{"formula": "Al2GeSe", "sg": "I-42d", "xc": "HSE06 hybrid DFT", "atomic volume [Å3/atom]": 24}
{"formula": "Bi3NbO7", "sg": "P-1", "xc": "r2SCANh", "atomic volume [Å3/atom]": 15}
{"formula": "VRuRh6Ir", "sg": "Fmm2", "xc": "r2SCAN meta-GGA", "atomic volume [Å3/atom]": 14}
{"formula": "IrBi2", "sg": "P21/c", "xc": "r2SCAN meta-GGA", "atomic volume [Å3/atom]": 25}
{"formula": "olivine-type NaSmGeO4", "xc": "HSE06 hybrid DFT", "atomic volume [Å3/atom]": 15, "lab value": "NaSmGeO4 (Pna21): volume 14.31 Å³/atom (diffraction)"}
{"formula": "TmY7Ac8O24", "sg": "P-1", "xc": "r2SCAN meta-GGA", "atomic volume [Å3/atom]": 16}
{"formula": "Ac2Ge2O7", "sg": "P212121", "xc": "r2SCAN meta-GGA", "atomic volume [Å3/atom]": 16}
{"formula": "FePdP", "sg": "Pnma", "xc": "r2SCAN meta-GGA", "atomic volume [Å3/atom]": 13}